Q: What does optB86b-vdW give for CdO (Fm-3m) (remark: the same as without the splitting, since it is a metal in optB86b-vdW)?
A: The highest vibrational frequency at Γ including longitudinal-transverse optical splitting is 254 cm^-1.
As measured, it has a zone-centre LO phonon of 65.5 meV.

Task: estimate the r2SCAN0 result for orthorhombic Ruddlesden–Popper La4310 (Cmce).
Answer: net magnetic moment μ 0.24 Bohr magnetons per atom

Q: What does r2SCAN meta-GGA give for calcite-type zinc carbonate?
A: The orientation-averaged shear modulus G is 59.3 GPa, the isotropic modulus of elasticity E is 156 GPa, the isotropic Poisson's ratio is 0.317, the elastic stiffness c11 is 274 GPa, the elastic stiffness c12 is 120 GPa and the elastic stiffness c13 is 91.6 GPa.

Task: estimate the optB88-vdW result for α-germanium monosulfide.
Answer: formation energy from the elements -0.35 eV atom⁻¹
When it is measured, the formation enthalpy is -0.358 eV/atom (orthorhombic).

Q: What does PBE+D3 give for cubic perovskite CsCaCl3 (Pm-3m)?
A: The lattice constant a is 5.393 Å.
As measured, it has a = 5.396 Å (perovskite).

Task: estimate the B3LYP result for Cu$_{2}$CoSnS$_{4}$ (CCoTS) (I$\bar{4}$2m).
Answer: mean atomic volume 20.9 Å³/atom
Experimentally, it has a volume of 19.63 Å³/atom (diffraction).

Q: What does revPBE+D3 give for matlockite-type lead bromofluoride?
A: The orientation-averaged shear modulus G is 18.3 GPa, the isotropic modulus of elasticity E is 48.5 GPa, the isotropic Poisson's ratio is 0.321, the elastic stiffness c11 is 72.4 GPa, the elastic stiffness c12 is 39.4 GPa and the elastic stiffness c13 is 36.1 GPa.

Q: What does B3LYP give for orthorhombic perovskite samarium scandate?
A: The bulk modulus B is 168 GPa.

Q: What does vdW-DF2 give for KPb2Cl5 (P21/c)?
A: The bulk modulus B is 23 GPa.

Task: estimate the r2SCAN+D4 result for tetragonal CsAuI3 perovskite (I4/mmm).
Answer: mean atomic volume 41.6 Å³/atom
As measured, it has a volume of 41.49 Å³/atom (297 K, diffraction).

Q: What does B3LYP give for orthorhombic perovskite NaOsO$_{3}$?
A: The orientation-averaged shear modulus G is 99.3 GPa, the isotropic modulus of elasticity E is 248 GPa, the isotropic Poisson's ratio is 0.247, the elastic stiffness c11 is 288 GPa, the elastic stiffness c12 is 76.9 GPa and the elastic stiffness c13 is 137 GPa.

Q: What does r2SCAN+rVV10 give for kesterite Cu2ZnGeS4 (I-4)?
A: The formation energy from the elements is -0.57 eV atom⁻¹.

Q: What does GGA-PBE give for NdPO4 (P21/c)?
A: The orientation-averaged shear modulus G is 53.8 GPa, the isotropic modulus of elasticity E is 139 GPa, the isotropic Poisson's ratio is 0.291, the elastic stiffness c11 is 237 GPa, the elastic stiffness c12 is 69.4 GPa and the elastic stiffness c13 is 74.5 GPa.
In experiments on it, the shear modulus is 63 GPa (polycrystal) and the Young's modulus is 164 GPa (polycrystal).

Task: estimate the PET-OMATPES (a learned potential that was trained on r2SCAN), at its own relaxed structure and not DFT's result for klockmannite copper monoselenide.
Answer: formation energy from the elements -0.18 eV atom⁻¹
As measured, it has a formation enthalpy of -39.5 kJ/mol (298 K).

Task: estimate the BLYP result for U3Si (I4/mcm).
Answer: lattice constant a 6.186 Å and c 8.734 Å
Measurements on U3Si (I4/mcm) find a = 6.029, c = 8.697 Å (U3Si type, body-centered tetragonal).

Q: What does HSE06+D3 give for sulvanite Cu3VS4 (P-43m) (remark: the highest polar mode's)?
A: The ω$_{TO}$(Γ) is 467 cm^-1.